r2SCAN+SOC predicts that the (010) CdHg2Se3 surface (Cc, No. 9) (film thickness 13.0 Å) (remark: doubtful: it includes the strain energy of another functional's geometry) has a surface energy per unit area of 0.26 J/m^2.
HSE predicts that neutral Na_La (site 1 of 2) in NaLa2NbO6 (R3, No. 146) (supercell of 30 atoms) has a calculated widest band gap in the vicinity of the Fermi level of 2.362 eV, a calculated energy gap between occupied and unoccupied states of 2.305 eV, a net spin magnetic moment per cell of 2 Bohr magnetons and a largest single-site spin moment (m_max) of 0.679 Bohr magnetons.
r²SCAN gives elpasolite Rb2NaVF6 a DOS near E_F (about ±0.4 eV) of 0.419 states/eV per atom, a DOS spin polarization near E_F of 100 % and a largest single-site spin moment (m_max) of 1.874 Bohr magnetons.
GGA-PBEsol gives NbIr (Pnma, No. 62) a V/N of 15.8 Å^3/atom. As measured, NbIr (P4/mmm) has a volume of 15.67 Å³/atom (diffraction).
HSE predicts that a (110) film of Sr2PdAg (thickness of about 13 Å, with substitution of the outermost Ag by Cu) has a calculated bandgap energy of 0.00 eV.
HSE predicts that the (001) Mg6Pd5Sn surface (Immm, No. 71) (film thickness 13.3 Å) (remark: doubtful: it includes the strain energy of another functional's geometry) has a surface energy per unit area of 1.14 J/m^2.
GGA-PBEsol gives Tl substituting for Al in Ca2Ni3AlSi4 (P-4m2) (1 in 4) an energy of substitution of 1.70 eV.
r²SCAN predicts that NbSeO5 (P1, No. 1) has a lattice constant a of 5.228 Å, a lattice parameter b of 5.700 Å and a cell parameter along the c axis of 7.404 Å.
GGA-PBEsol predicts that neutral V_Te in ScAsTe (P4/nmm, No. 129) (supercell of 24 atoms) (remark: doubtful) has a DOS near E_F (about ±0.4 eV) of 0.271 states/eV per atom.
r2SCAN+SOC gives the (001) TaW2Mo8 surface (C2/m, No. 12) (film thickness 5.9 Å) a calculated bandgap energy of 0.00 eV.
r2SCAN+rVV10 gives the (110) NbRh surface (Pmma, No. 51) (film thickness 3.7 Å) a DOS near E_F (about ±0.2 eV) of 0.743 states/eV per atom.
r²SCAN predicts that neutral V_Cd (next to 2 Se and 2 Te) in Mg2Cd2SeTe3 (Pmm2, No. 25) (supercell of 32 atoms) has a net spin magnetic moment per cell of 0.003 Bohr magnetons and a largest single-site spin moment (m_max) of 0.000 Bohr magnetons.
PET-MAD-S 1.6+D3(BJ) (machine-learned potential) gives CaMg5P4 (P-3m1) a frequency of the lowest Γ-point optical mode (negative values denote imaginary frequencies) of 94.52 1/cm.
r2SCAN+D4 predicts that Cd2HgS2Te (I-4m2, No. 119) has an E_form of -0.52 eV atom⁻¹.
PET-MAD-S 1.6 (machine-learned potential) gives a neutral Ta-on-W antisite (next to 4 Ta, 1 V and 9 W) in TaVW4 (P4/mmm) (24-atom cell, from the pure elements) an E_form of 0.09 eV.
r2SCAN+SOC predicts that neutral V_Te (site 1 of 4) in ordered CdS0.125Te0.875 (Amm2, No. 38) (32-atom supercell, referenced to the pure elements) (remark: doubtful: it includes the strain energy of another functional's geometry) has an E_form of 2.65 eV.
GGA-PBEsol predicts that neutral V_Y in Y2Co3Ge (P6_3/mmc, No. 194) (36-atom supercell, referenced to the pure elements) (remark: doubtful: the cells may be in different spin or electronic states, so their differences needn't come from the stated change) has an E_form of 1.74 eV.
GGA-PBEsol gives CsRbHg3Sn2S8 (P1, No. 1) a V/N of 28.5 Å^3/atom.
HSE predicts that a (100) film of BaAg3In (thickness of about 8 Å, with substitution of the outermost Ag by Au) has a DOS near E_F (about ±0.2 eV) of 0.434 states/eV per atom.
GGA-PBEsol predicts that the (010) Sr2HfTe4 surface (Pbam, No. 55) (film thickness 19.7 Å) has a calculated bandgap energy of 0.51 eV.
LDA gives Ag2CdHg3Al2S8 (C2, No. 5) (remark: doubtful: it includes the strain energy of another functional's geometry) a ΔH_mix relative to AgCd2AlS4 (Ama2) and AgHg2AlS4 (Ama2) of 0.670 meV per atom.
r2SCAN+D3(BJ) gives Hf2SeS3 (Pm) an E_form of -1.80 eV atom⁻¹.
r²SCAN predicts that the (11-20) B2PSb surface (R3m, No. 160) (film thickness 3.5 Å) has a mean NN distance of 1.974 Å, a vertical distance between the film's topmost and bottommost nuclei of 2.540 Å and a shortest interatomic distance of 1.826 Å.
HSE predicts that CdPbS2 (P4/mmm) (remark: doubtful: it includes the strain energy of another functional's geometry) has a ΔH_mix relative to PbS (Fm-3m) and CdS (Fm-3m) of 79.72 meV per atom.
r²SCAN gives Al5InP2As3Sb (Pmm2, No. 25) a bulk modulus B of 73 GPa.
GGA-PBEsol predicts that Mg2Zn5Hg3S6Se4 (C2, No. 5) has a V/N of 22.9 Å^3/atom.
EAM (force field) predicts that Co3PtCu3 (R3m, No. 160) has a V/N of 11.9 Å^3/atom.
rev-vdW-DF2 predicts that a (10-10) film of HfRhAs (about 11 Å thick (on the ordered crystal's own axes), with Zr for the outermost Hf) has a DOS near E_F (about ±0.2 eV) of 0.579 states/eV per atom.
PBEsol+DMFT predicts that the (10-10) rubidium nickel tribromide surface (P6_3/mmc, No. 194) (film thickness 6.3 Å) (remark: not the ground state) has a maximum dynamically screened moment of a d shell in the paramagnetic state of 1.883 Bohr magnetons and a largest instantaneous d-electron local moment of 1.915 Bohr magnetons.
PBEsol+DMFT gives the (110) surface of CoPtZn2 (Fm-3m) (8.3 Å film) a calculated bandgap energy of 0.00 eV.
r²SCAN gives neutral V_Mg in MgCdSTe (I2_12_12_1, No. 24) (supercell of 32 atoms) a calculated widest band gap in the vicinity of the Fermi level of 1.489 eV and a calculated energy gap between occupied and unoccupied states of 0.000 eV.
GGA-PBEsol predicts that Y8Ni4Al3Ga (I4/mmm) has a DOS near E_F (about ±0.4 eV) of 0.636 states/eV per atom and a ΔH_mix relative to Y2NiGa (P4/mmm) and Y2NiAl (P4/mmm) of 1.479 meV per atom.